First-principles data

We ran r2SCAN on CdAg2SiSe2S2 (space group C2) and found that its E_form is -0.5 eV atom⁻¹.
When wurtsalt ZrZnN2 (space group P3m1) is calculated with r2SCAN, the E_form is -1.1 eV atom⁻¹.
When CoLi4TeO6 (space group C2) is calculated with r2SCAN, the E_form is -1.8 eV atom⁻¹.
We ran HSE06 on lanthanum tin telluride (La2SnTe) (space group C2/c) (remark: without scattering by electrons; metallic, and in good metals electrons carry most of the heat; the lattice part leaves out scattering by electrons, so may be too high) and found that its lattice contribution to the a-axis thermal conductivity at 300 K (HSE06 + BTE) is 13.87 W m-1 K-1, its lattice thermal conductivity along the b axis at 300 K from the Boltzmann transport equation with HSE06 is 12.14 W m-1 K-1, its c-axis lattice thermal conductivity at 300 K from the Boltzmann transport equation with HSE06 is 13.94 W m-1 K-1, its direction-averaged LTC in the isotopically pure limit at 300 K (phonon BTE at the HSE06 level) is 13.69 W m-1 K-1 and its κ_L along the highest-κ_L direction (BTE, HSE06, 300 K) is 14.04 W m-1 K-1.
When rucklidgeite (PbBi2Te4) (space group R-3m) is calculated with HSE06, the calculated band-gap energy is 0.8 eV. When PbBi2Te4 (R-3m) is measured, the band gap is 0.23 eV (an indirect gap, at 17 K, by angle-resolved photoemission, on a single crystal).
When a (103) slab of Ba-Pd-Sn compound BaPdSn3 (space group I4mm) is calculated with r2SCAN, the surface energy γ is 0.7 J/m^2.
When the Sc-Ni-Cu compound ScNiCu2 (space group I4/mmm) is calculated with r2SCAN, the elastic shear modulus is 35 GPa and the tensile modulus is 97 GPa.
When silver magnesium gallium telluride (AgMg2GaTe4) (space group I-4) (temperature: 300) is calculated with Boltzmann equation in r²SCAN, the r2SCAN BTE lattice thermal conductivity at 300 K, averaged over x, y and z is 2.92 W m-1 K-1, the lowest principal lattice thermal conductivity at 300 K from the phonon Boltzmann equation with r2SCAN force constants is 2.68 W m-1 K-1, the ratio of maximum to minimum directional lattice thermal conductivity at 300 K from the Boltzmann transport equation with the r2SCAN functional is 1.13 and the r2SCAN average phonon linewidth-to-frequency ratio at 300 K is 1.6 %.
When thulium iridium germanide (TmIr3Ge7) (space group R-3c) is calculated with r2SCAN, the incompressibility is 160 GPa.
When calcium manganese tin oxide (CaMnSnO4) (space group Pmc2_1) (gap: own, wavelength: 589, thickness: 50) is calculated with r²SCAN+U with independent particles and r²SCAN+U's gap, where absorption reaches 1 per μm (remark: 1.12 eV above the gap), the optical absorption edge taken at α = 1 μm⁻¹ is 2.56 eV.
When cesium silver titanium selenide (Cs5AgTi6Se27) (space group P31c) is calculated with AMSET (on r²SCAN's bands), the electron mobility in the photodiode is 7.4 cm²/Vs and the μ_p in the photodiode is 3.0 cm²/Vs.
We ran r²SCAN+rVV10 on Ti8Al4CN3 (space group P-3m1) and found that its elastic shear modulus is 130 GPa and its tensile modulus is 308 GPa.
We ran r2SCAN on manganese scandium gallium sulfide (MnScGaS4) (space group Pnma) and found that its density is 3.43 g/cm³, its signed distance to the hull of all other phases (positive above) is 21 meV/atom and its cohesion energy is 4.51 eV atom⁻¹.
We ran r2SCAN on ThCr2Si2-type Rh2SrAs2 and found that its density is 7.38 g/cm³, its signed distance to the hull of all other phases (positive above) is 7 meV/atom, its cohesion energy is 4.57 eV atom⁻¹ and its electronic density of states at the Fermi level N(E_F) is 0.60 per eV per atom.
We ran PBEsol on SnAsTe3 (space group R3m) and found that its minimum eigenvalue of the electron-phonon resistivity tensor ρ_e-ph at 300 K is 39.45 μΩ cm, its resistivity anisotropy ρ_max/ρ_min is 1.07, its resistivity due to phonon scattering at 77 K, calculated with Ziman's formula is 8.97 μΩ cm, its phonon-limited TCR at 300 K is 0.342 % per K, its τ_Drude(300 K) is 5.5 fs and its ħω_p (PBEsol) is 4.64 eV.
When the La-Hf-Pd compound LaHfPd6 (space group Fm-3m) is calculated with r2SCAN, the elastic shear modulus is 70 GPa and the tensile modulus is 184 GPa.
We ran HSE06 on copper scandium tin sulfide (CuScSnS3) (space group Pnma) and found that its volume is 20 Å³ per atom.
When lead europium iodide (Pb2EuI6) (space group P-31m) is calculated with r²SCAN+rVV10, the density is 5.73 g/cm³, the signed distance to the hull of all other phases (positive above) is 2 meV/atom and the cohesion energy is 3.03 eV atom⁻¹.
When zirconium indium carbide (Zr4InC3) (space group P6_3/mmc) is calculated with r2SCAN, the incompressibility is 160 GPa.
When Y3AlO (space group Pm-3m) is calculated with r²SCAN+U, the elastic shear modulus is 54 GPa and the tensile modulus is 136 GPa.
When NiBiIO6 (space group P-31c) is calculated with HSE06 (remark: without scattering by spins), the lattice contribution to the a-axis thermal conductivity at 300 K (HSE06 + BTE) is 4.31 W m-1 K-1, the lattice thermal conductivity along the b axis at 300 K from the Boltzmann transport equation with HSE06 is 4.31 W m-1 K-1, the c-axis lattice thermal conductivity at 300 K from the Boltzmann transport equation with HSE06 is 3.72 W m-1 K-1, the direction-averaged LTC in the isotopically pure limit at 300 K (phonon BTE at the HSE06 level) is 4.13 W m-1 K-1 and the κ_L along the highest-κ_L direction (BTE, HSE06, 300 K) is 4.31 W m-1 K-1.
We ran r2SCAN on titanium vanadium sulfide (Ti3VS6) (space group R-3) and found that its maximum local moment m_max is 1.99 μ_B, its μ_0M_s is 0.00 T, its spin polarization ratio at the Fermi energy (absolute value) is 0.00 % and its energy of the lowest non-ferromagnetic order relative to the ferromagnetic state is -12 meV per magnetic atom.
When a (310) slab of Hf-Ti-Bi compound HfTi4Bi4 (space group I4/m) is calculated with PBEsol, the surface energy γ is 0.7 J/m^2.
We ran r2SCAN on a (10-1) slab of Sc4GeTe3 (space group P2/c) and found that its work function is 3.5 eV.